As measured, Ga2O3 (C2/m) has a volume of 10.44 Å³/atom (273 K, diffraction). Calculations on alpha-Ga₂O₃ with DFT (PBE) yield a mean atomic volume of 10 Å3/atom.
Calculations on ordered ZnS₀.₅Se₀.₅ in P-4m2 with revPBE yield a mean atomic volume of 23 Å3/atom.
Calculations on In₃GaSbAs₃ in Pm with PET-OMat-S (machine-learned potential) yield a mean atomic volume of 30 Å3/atom.
Measurements on VMoO5 (P4/n) at ambient pressure find a volume of 13.30 Å³/atom (diffraction). With DFT (PBEsol), we obtain for VMoO₅ in I4mm (at 5 gigapascals) a mean atomic volume of 16 Å3/atom.
With PET-OMat-S (machine-learned potential), we obtain for Sc₇V in P-6m2 a mean atomic volume of 23 Å3/atom.
With MACE-MPA-0 (machine-learned potential), we obtain for Ni8GeSi7 in Cm (-0.5% biaxial strain in the (001) plane) a mean atomic volume of 12 Å3/atom.
With GFN1-xTB (tight binding), we obtain for ZnGa₆SiN₈ in Pm (at 6 gigapascals) a mean atomic volume of 12 Å3/atom.
Calculations on SnTiSe₄ in I-4 with r2SCAN meta-GGA yield a mean atomic volume of 30 Å3/atom.